Calculated properties

H2CrO2 (Cmc21, no. 36), isolated sheet, 1L nanosheet by r²SCAN (remark: not the ground state) -> conduction band minimum below the vacuum level 1.71 eV
SnSSe (P63mc, no. 186), Sb_{Se} defect, +1.6% biaxial strain in the (0001) plane (indexed on the ordered cell), 1 in 8 by PBE+D3(BJ) -> lattice parameter a 3.814 Å, c lattice constant 11.39 Å, average of the 3 shortest interatomic distances from the doping site 2.697 Å, volumetric strain based on volume per atom -1.289 %
ZrTi3Si4 (Pm) by GGA-PBE -> lattice parameter a 5.099 Å, b 3.688 Å, c lattice constant 6.671 Å
Ti2NbCN2 (Imm2, no. 44) by GGA-PBEsol -> formation energy from the elements -1.46 eV/atom
ordered In0.5Ga0.5Se (P-3m1, no. 164), isolated sheet, 3 monolayers by PBE+D3(BJ) (remark: doubtful) -> valence band maximum below the vacuum level 5.33 eV
ZnO (F-43m), Hg substituting for Zn, 1 in 16 by GGA-PBE -> lattice parameter a 4.667 Å, average of the 4 shortest interatomic distances from the doping site 2.269 Å, volumetric strain based on volume per atom 2.508 %
delta-TiH2 (Fm-3m, no. 225) by vdW-DF2 -> DOS within ~0.4 eV of EF 0.495 states/eV per atom
Li3NbTe2S2 (Cmm2, no. 35) by PBE+D2 -> volume per atom 29.5 Å³/atom
ordered In0.25Ga0.25Al0.5P(010) (Cm, no. 8), 7.9-Å-thick slab by HSE06@PBE -> conduction band minimum below the vacuum level 3.85 eV
NbS2Cl2 (C2/m, no. 12) by HSE (remark: doubtful: the step to a band edge, which was taken from another method's bands, may not hold here) -> calculated VBM–CBM gap 2.31 eV; vs expt.: band gap 1.89 eV (single crystal, 298 K, indirect, optical absorption)
ZrPtSe3Te (P3m1, no. 156), neutral v_{Pt} defect, 24-atom cell, chemical potentials of the pure elements by r2SCAN+D3(BJ) -> ΔEf 3.01 eV
C (Fd-3m), (111) surface, 10.3 Å film, hydrogen-capped by PBE0@PBE -> calculated VBM–CBM gap 4.08 eV; vs expt.: bulk C (diamond II, Fd-3m): band gap 5.47 eV
gamma-P3N5(100) (Imm2, no. 44), 6.5-Å-thick slab by r²SCAN -> average nearest-neighbour interatomic distance 1.620 Å, slab thickness between the outermost nuclei 5.512 Å, smallest interatomic separation 1.537 Å
TiTaNbC3 (I4mm, no. 107), neutral v_{Ta} defect, 30-atom cell, chemical potentials of the pure elements by revTPSS (remark: doubtful: it includes the strain energy of another functional's geometry) -> ΔEf 5.88 eV
ZrPI (P3m1, no. 156), isolated sheet, 2 monolayers by r2SCAN+rVV10 (remark: doubtful) -> conduction band minimum below the vacuum level 6.04 eV
TaWGe2Si2 (C2/m) by PET-OMAD-S (machine-learned potential) -> bulk modulus K 181 GPa
ordered Ge0.5Sn0.5O2(001) (P21/c, no. 14), 10.3-Å-thick slab by PBE+D3 (remark: doubtful: it includes the strain energy of another functional's geometry) -> specific surface energy 1.57 J/m2
Zr3CN2(10-10) (P-3m1, no. 164), 11.3-Å-thick slab by GGA-PBEsol -> DOS within ~0.2 eV of EF 0.329 states/eV per atom
beta-CsCl(001), 13.8-Å-thick slab by HSE -> valence band maximum below the vacuum level 6.66 eV; vs expt.: CsCl (Pm-3m): ionisation energy 7.71 eV (photoelectric threshold)
WC-type TaC(11-20), 9.1-Å-thick slab by GGA-PBEsol -> specific surface energy 2.87 J/m2; vs expt.: TaC (phase not stated): mean surface energy 1.29 J/m² (1373 K)
PbSnSTe (Pmmn), (100) surface, 4.4 Å film by PET-MAD-S 1.6 (machine-learned potential) -> specific surface energy 0.19 J/m2
AlCo (P4/mmm) by r²SCAN -> θD from the mean sound velocity 676.1 K; vs expt.: AlCo (Pm-3m): Debye temperature 630 K (calorimetric, adiabatic low-temperature calorimetry)
Mn(001) (Fm-3m, no. 225), 13.8-Å-thick slab by LDA (remark: doubtful) -> work function φ 4.99 eV; vs expt.: Mn (I-43m): work function 3.8 eV (photoelectric)
CdAlCrS4 (Imma, no. 74) by GGA-PBE (remark: doubtful) -> harmonic average of the effective mass of holes over crystal directions 0.929 m0
Ta3Hf4TiSi8 (Pmm2, no. 25) by r²SCAN (remark: doubtful: it includes the strain energy of another functional's geometry) -> formation energy from the elements -0.36 eV/atom
Ge3N4 (I-43d, no. 220), C_{N} defect, doped with 6.25% carbon by GGA-PBE -> total spin moment ms of the cell 1 μB, maximum spin magnetic moment on a single atom 0.365 μB
Mg2ZnCd3O6 (Cm, no. 8) by SevenNet-l3i5 (machine-learned potential) -> isotropic aggregate VS 2.323 km/s, θD from the mean sound velocity 319.2 K
MnCr2O4 (F-43m, no. 216), neutral v_{O} defect (site 1 of 2), 28 atoms/cell by HSEsol -> calculated largest eigenvalue gap in the neighborhood of the Fermi level 2.534 eV, calculated energy gap between occupied and unoccupied states 2.534 eV, total spin moment ms of the cell 24 μB, maximum spin magnetic moment on a single atom 4.036 μB; vs expt.: undoped MnCr2O4 (Fd-3m): band gap 2.5 eV (single crystal, 10 K, optical conductivity onset from reflectivity)
MgCdZnTe3 (P63mc, no. 186) by PET-OMAD-S (machine-learned potential) -> bulk modulus K 40 GPa
Sn4GeSeTe4 (R3m) by GGA-PBE -> volume per atom 31.1 Å³/atom
BaSnGe2 (Cmcm) by LDA -> volume per atom 26.0 Å³/atom
rock-salt SnTe(110), 9.0-Å-thick slab by PET-MAD-S 1.6 (machine-learned potential) -> specific surface energy 0.22 J/m2